DFT results

α-elemental tin (Fd-3m, cubic) by DFT (r2SCAN) (remark: without LO-TO splitting) => maximum zone-center phonon frequency (no LO-TO splitting) 192 cm-1; vs experimental value: Sn (alpha-Sn, diamond structure, Fd-3m): highest zone-centre phonon = 197 cm⁻¹ (film, Raman spectroscopy)
trigonal GeSnS3Se (P3m1, trigonal) by PET-OMat-S+D3(BJ) (machine-learned potential) (remark: without LO-TO splitting) => maximum zone-center phonon frequency (no LO-TO splitting) 370 cm-1
hexagonal WZrS4 (P-6m2, hexagonal) by GFN1-xTB (tight binding) (remark: doubtful: it relaxed to a cell whose proportions differ from the given one's by over 8%; without LO-TO splitting) => maximum zone-center phonon frequency (no LO-TO splitting) 389 cm-1
orthorhombic Fe2CoNi5 (Pmmm, orthorhombic) by MEAM (force field) (remark: without LO-TO splitting) => maximum zone-center phonon frequency (no LO-TO splitting) 305 cm-1
tetragonal SrC2 (I4/mmm) by DFT (PBEsol) (remark: without LO-TO splitting) => maximum zone-center phonon frequency (no LO-TO splitting) 1839 cm-1; vs experimental value: highest zone-centre phonon = 1850 cm⁻¹ (powder)
PbCdTe2 (R-3m) by DFT (r2SCAN) (remark: without LO-TO splitting) => maximum zone-center phonon frequency (no LO-TO splitting) 114 cm-1
rhombohedral ordered AlP0.5As0.5 (R3m, rhombohedral) by GFN1-xTB (tight binding) (remark: without LO-TO splitting) => maximum zone-center phonon frequency (no LO-TO splitting) 420 cm-1
rock salt gallium mononitride by GFN1-xTB (tight binding) (remark: without LO-TO splitting) => maximum zone-center phonon frequency (no LO-TO splitting) 96 cm-1; vs experimental value: GaN (F-43m): highest zone-centre phonon = 552 cm⁻¹
trigonal ordered In0.5Ga0.5Sb (P3m1, trigonal) by DFT (PBEsol) (remark: without LO-TO splitting) => maximum zone-center phonon frequency (no LO-TO splitting) 205 cm-1
trigonal BaAlSiH (P3m1, trigonal), -1.6% biaxial strain in the (0001) plane by DFT (PBEsol) (remark: without LO-TO splitting) => maximum zone-center phonon frequency (no LO-TO splitting) 1240 cm-1
SrCoCO2 (P4/mmm) by CHGNet 0.3.0 (machine-learned potential) (remark: without LO-TO splitting) => maximum zone-center phonon frequency (no LO-TO splitting) 226 cm-1
tetragonal SrAl2ZrO6 (P4/mmm, tetragonal) by rigid-ion Morse (force field) (remark: without LO-TO splitting) => maximum zone-center phonon frequency (no LO-TO splitting) 885 cm-1
cubic MgPb3 (Pm-3m, cubic), on the lattice of MgIn3 by MACE-MPA-0 (machine-learned potential) (remark: without LO-TO splitting) => maximum zone-center phonon frequency (no LO-TO splitting) 166 cm-1
half-Heusler MgCuBi (F-43m, cubic), +2.25% biaxial strain in the (110) plane, other dimensions held by DFT (PBEsol) (remark: without LO-TO splitting) => maximum zone-center phonon frequency (no LO-TO splitting) 183 cm-1
tetragonal ordered Zr0.5Ti0.5N (P4/mmm, tetragonal) by WC (remark: without LO-TO splitting) => maximum zone-center phonon frequency (no LO-TO splitting) 580 cm-1
CsCl-type CaTl, +3.38% shear strain between [001] and [110] by PET-OMat-S (machine-learned potential) (remark: without LO-TO splitting) => maximum zone-center phonon frequency (no LO-TO splitting) 128 cm-1
cubic ordered Ge0.125Si0.875 (P-43m, cubic), -2.25% biaxial strain in the (001) plane, other dimensions held by Tersoff (force field) (remark: without LO-TO splitting) => maximum zone-center phonon frequency (no LO-TO splitting) 562 cm-1
alpha-PtO2 (P-3m1), +3.6% biaxial strain in the (0001) plane by rVV10 (remark: without LO-TO splitting) => maximum zone-center phonon frequency (no LO-TO splitting) 498 cm-1; vs experimental value: unstrained PtO2 (α, P-3m1): highest zone-centre phonon = 560 cm⁻¹ (Eg, highest of Raman-active modes only, Raman scattering)
rhombohedral TiSiC2 (R3m, rhombohedral) by SevenNet-l3i5 (machine-learned potential) (remark: without LO-TO splitting) => maximum zone-center phonon frequency (no LO-TO splitting) 733 cm-1
hexagonal VSiC2 (P6_3mc, hexagonal) by PET-OMAD-S (machine-learned potential) (remark: without LO-TO splitting) => maximum zone-center phonon frequency (no LO-TO splitting) 758 cm-1
tetragonal ordered BeSe0.25Te0.75 (P-4m2, tetragonal) by PET-OMAD-S (machine-learned potential) (remark: without LO-TO splitting) => maximum zone-center phonon frequency (no LO-TO splitting) 558 cm-1
hexagonal NaMgP (P6_3mc, hexagonal) by PET-MAD-S 1.6 (machine-learned potential) (remark: without LO-TO splitting) => maximum zone-center phonon frequency (no LO-TO splitting) 366 cm-1
tetragonal ordered Cd0.5Zn0.5Cl2 (I-4, tetragonal) by DFT (PBEsol) (remark: without LO-TO splitting) => maximum zone-center phonon frequency (no LO-TO splitting) 281 cm-1
ZrSi5N8 (R-3m) by DFT (r2SCAN) (remark: without LO-TO splitting) => maximum zone-center phonon frequency (no LO-TO splitting) 951 cm-1